DFT results

Calculations on Ag$_2$Zn$_2$F$_7$ (space group C2/m) with HSE06 hybrid DFT (remark: doubtful: the average over energy may be far from the value at the Fermi level itself, and can even change the other way) yield an electronic density of states near the Fermi level (within about 0.4 eV) of 0.261 states/eV per atom.
Calculations on NbMoCu3Al3 (space group Pmm2) with HSE06 hybrid DFT yield a calculated electronic band gap of 0.00 eV.
With r2SCAN meta-GGA, we obtain for Ni$_4$In$_2$SnSb (space group Pm) (at the lattice parameters of Cu$_4$In$_2$SnSb) an avg. NN distance r$_{NN}$ of 2.587 Å and a ⟨d⟩ from the Ni site to its 9 NNs of 2.749 Å.
With AM05, we obtain for CuCaAlSe$_3$ (space group Cm) an electron effective mass of 0.20 m₀.
With r2SCAN meta-GGA, we obtain for Mo$_7$Ru (space group Im-3m) a ν$_{VRH}$ of 0.320, a longitudinal wave speed c$_L$ in a polycrystal of 6.412 km s⁻¹, an aggregate shear-wave velocity V$_S$ of 3.296 km s⁻¹ and a Θ$_D$ (elastic) of 441.2 K.
With PET-OMAD-S (machine-learned potential), we obtain for ordered Cs$_{1.5}$Na$_{1.5}$Bi (space group P3m1) (remark: without LO-TO splitting) a top zone-centre optical mode of 150 cm-1.
With HSE06 hybrid DFT, we obtain for CaSnO3 (space group P4/mbm) (on the lattice of CaZrO3) a calculated electronic band gap of 3.28 eV. Experiment gives unstrained CaSnO3 (Pnma) a band gap of 4.4 eV (powder, diffuse reflectance).
With DFT-LDA, we obtain for CH$_7$P$_7$S$_4$ (space group Pc) (remark: doubtful: it includes the strain energy of another functional's geometry) a formation energy per atom of 0.06 eV atom⁻¹.
Calculations on C12H10Cl2ZnN2O4 (space group P-1) (+3% uniaxial strain along [100]) with DD-PBE0 yield a calculated lowest direct band-gap energy E$_{dir}$ of 5.614 eV.
Calculations on delafossite AgInO2 (space group R-3m) with DFT (PBEsol) yield a cell parameter a of 3.286 Å, a c of 18.82 Å, a theoretical density of 7.213 g/cm^3 and an avg. NN distance r$_{NN}$ of 2.090 Å. Experiment gives it a = 3.276, c = 18.875 Å (3-layer polytype, powder X-ray diffraction).
With DFT-LDA, we obtain for KSrSiO$_3$F (space group P-6m2) (remark: doubtful) a hole conductivity effective mass (directional harmonic mean) of 1.310 m₀.
With HSE12s+SOC, we obtain for NbSn$_2$Te$_3$SSe$_2$ (space group Cm) an electronic density of states near the Fermi level (within about 0.2 eV) of 0.152 states/eV per atom.